Calculated properties

WC run on Hf3N8Nb4Zr (P-6m2), B substituting for N (next to 3 Hf and 3 Nb), 1 of 16 replaced finished: density of states within about 0.4 eV of the Fermi level = 0.367 states/eV per atom
DFT-LDA run on HfTaPtSe6, As substituting for Se (next to 1 Hf and 2 Ta) in a sheet, 1 in 18 finished: lattice constant a = 3.594 Å, lattice constant b = 18.09 Å, height between the outermost atoms = 3.450 Å, mean distance from the doped site to its 3 nearest neighbours = 2.614 Å, change in area per atom = -0.486 %
DFT (PBEsol) run on GeNa4O3 (Cc) finished: volume = 15.3 Å³ per atom
DFT (PBE) run on InS, sheet finished: lattice constant a = 3.949 Å, lattice constant b = 11.06 Å, mean distance to the nearest neighbour = 2.548 Å, height between the outermost atoms = 3.123 Å, mean distance from S to its 3 nearest neighbours = 2.565 Å
PET-OMAD-S (machine-learned potential) run on Remeika phase Ca3Rh4Sn13, Pb substituting for Sn (12-fold site), 1 of 26 replaced finished: substitution energy = 0.05 eV
PBE+D3(BJ) run on (11-20)-oriented MgN2Si surface (R3m), slab thickness = 9.3 Å finished: calculated smallest direct gap = 1.585 eV; vs expt.: MgN2Si (Pna21): smallest direct gap = 6.35 eV (film, optical transmittance)
DFT-LDA run on Hg3Zn2CdS3Se3 (P31m), (10-10) surface, 6.2 Å film finished: calculated band gap = 1.91 eV
r2SCAN+rVV10 run on Ti3Zr2 (Cm), neutral Ti monovacancy (site 4 of 6), supercell size: 30 atoms finished: density of states within about 0.4 eV of the Fermi level = 1.151 states/eV per atom
PBE+D3(BJ) run on Zn2SSe (R3m), (11-20) surface, 3.9 Å film finished: ionization energy = 5.89 eV
DFT (PBE) run on NiO (Fm-3m) (remark: not the ground state) finished: density of states within about 0.4 eV of the Fermi level = 0.733 states/eV per atom, spin polarisation near the Fermi level = -15.46 %, largest spin moment on one atom = 1.248 μB; vs expt.: ordered moment = 2 μB (for Ni, bulk)
PBEsol+D3(BJ) run on (0001)-oriented alpha-quartz O2Si surface, slab thickness = 7.3 Å (remark: doubtful: it includes the strain energy of another functional's geometry) finished: surface energy = 2.43 J/m²; vs expt.: O2Si (quartz, P3121): mean surface energy = 0.78 J/m² (powder)
DFT (PBEsol) run on Al2N5Sc3 (C2/m), neutral interstitial He atom, supercell size: 30 atoms finished: calculated widest gap near the Fermi level = 0.700 eV, calculated gap between filled and empty levels = 0.700 eV
PBEsol+D3(BJ) run on InGaO3 (R-3), (0001) surface, 18.6 Å film finished: ionization energy = 6.16 eV
rVV10 run on SnI2 (R-3m) finished: calculated band gap = 1.57 eV; vs expt.: SnI2 (C2/m): optical gap = 2.57 eV (the direct exciton band, at 13 K, by polarised reflectivity, on a single crystal)
DFT (PBE) run on (101)-oriented AuPZr4 surface (P4/mcc), slab thickness = 8.3 Å (remark: doubtful: it includes the strain energy of another functional's geometry) finished: surface energy = 1.67 J/m²
DFT-LDA run on CN3Ta2W2 (Cmm2), Nb substituting for W, 1 of 8 replaced finished: lattice constant a = 5.649 Å, lattice constant b = 5.803 Å, lattice constant c = 5.013 Å, mean distance from the doped site to its 6 nearest neighbours = 2.202 Å, change in volume per atom = 0.376 %
DFT (PBEsol) run on (010)-oriented AlAsNi2 surface (Pmc21), slab thickness = 11.1 Å finished: work function = 4.72 eV
DFT (PBEsol) run on (11-20)-oriented GeSeSnTe surface (R3m), slab thickness = 8.4 Å finished: surface energy = 0.32 J/m²
MACE-MPA-0 (machine-learned potential) run on Hf2TiC2O (I4/mmm) finished: formation energy = -1.56 eV per atom
r2SCAN meta-GGA run on Pb2SSe (R-3m), (11-20) surface, 8.6 Å film (remark: doubtful: it includes the strain energy of another functional's geometry) finished: surface energy = 0.30 J/m²
HSE06@PBE run on AlAs3In2 (I-4m2) finished: calculated band gap = 0.98 eV
DFT (PBEsol) run on HfO4V (Cmmm), In substituting for Hf, 1 of 4 replaced finished: lattice constant a = 6.540 Å, lattice constant b = 6.613 Å, lattice constant c = 3.073 Å, mean distance from the doped site to its 6 nearest neighbours = 2.155 Å, change in volume per atom = 0.692 %
DFT (PBEsol) run on β-MoB2 (R-3m) finished: lattice constant a = 3.003 Å, lattice constant c = 20.80 Å; vs expt.: a = 3.012, c = 20.94 Å (powder XRD)
DFT (PBEsol) run on (11-20)-oriented Li5NaP2 surface (P3m1), slab thickness = 10.8 Å finished: ionization energy = 3.45 eV
DFT-LDA run on CNb2, film, in (10-10) orientation,, thickness ≈ 8 Å, W substituted for the outermost Nb finished: calculated band gap = 0.00 eV
DFT-LDA run on Li3Ag3Sn2 (Pmm2), neutral Sn interstitial, under -1% of biaxial strain in the (001) plane (on the ordered crystal's own axes), 32-atom cell, from the pure elements (remark: doubtful: it includes the strain energy of another functional's geometry) finished: formation energy = 1.41 eV
r2SCAN meta-GGA run on GeSi2Sn2 (Imm2), As substituting for Si (site 3 of 4), with 25% arsenic finished: density of states within about 0.4 eV of the Fermi level = 0.161 states/eV per atom
WC run on Ga4MgO8Zn (F-43m) finished: hole mass (harmonic mean over directions) = 2.352 m_e
DFT (PBE) run on (111)-oriented beta-F2Pb surface, slab thickness = 10.4 Å finished: electron affinity = 2.47 eV
DFT (PBE) run on Co2Ge3Ni2SiV4 (Fmm2) finished: volume = 14.0 Å³ per atom
DFT (PBE) run on CdHfO3 (R3c) (remark: doubtful: it includes the strain energy of another functional's geometry) finished: formation energy = -2.46 eV per atom
PBE+D3(BJ) run on 2H-SSeW, two-dimensional crystal, 1L finished: formation energy = -0.63 eV per atom